Computed values

tetragonal ZnHg4Se2Te3 [No. 119] was studied in SOGGA, where its V/N equals 31 A^3/atom.

hexagonal CaCu [No. 194] was studied in HSEsol, where its V/N equals 27 A^3/atom.

Within HSE06+D3, monoclinic C4H4N8 [No. 14] is found to have a V/N of 10 A^3/atom. In experiments on it, the volume is 10.39 Å³/atom (93 K, diffraction).

Within SevenNet-l3i5 (machine-learned potential), tetragonal NdGa2Sb [No. 123] is found to have a V/N of 24 A^3/atom.

Within rev-vdW-DF2, ScBi3Sb2Se9 [P3m1] is found to have a V/N of 28 A^3/atom.

Within vdW-DF2, NaAg2LaP2 [P-3m1] is found to have a V/N of 23 A^3/atom.

orthorhombic NbW2Pt2Al4 [No. 21] (at a pressure of 4 GPa) was studied in HSE03, where its V/N equals 15 A^3/atom.

monoclinic Cd5BeS3Te3 [No. 8] was studied in r2SCAN meta-GGA, where its V/N equals 28 A^3/atom.

Within r2SCAN meta-GGA, β-TaNO [P21/c] (at 10 GPa) is found to have a V/N of 10 A^3/atom. Measurements on TaNO (P21/c) at ambient pressure find a volume of 10.66 Å³/atom (diffraction).

monoclinic Ag2CuAu9 [No. 12] (ε_biax = -0.75% in the (100) plane) was studied in EAM (force field), where its V/N equals 16 A^3/atom.

Within r2SCAN meta-GGA, trigonal Be3Zn3S4Te2 [No. 156] (ε_biax = +1.5% in the (0001) plane) is found to have a V/N of 20 A^3/atom.

Y2TaNbO8 [Pnc2] (at 12 GPa) was studied in r2SCAN meta-GGA, where its V/N equals 12 A^3/atom.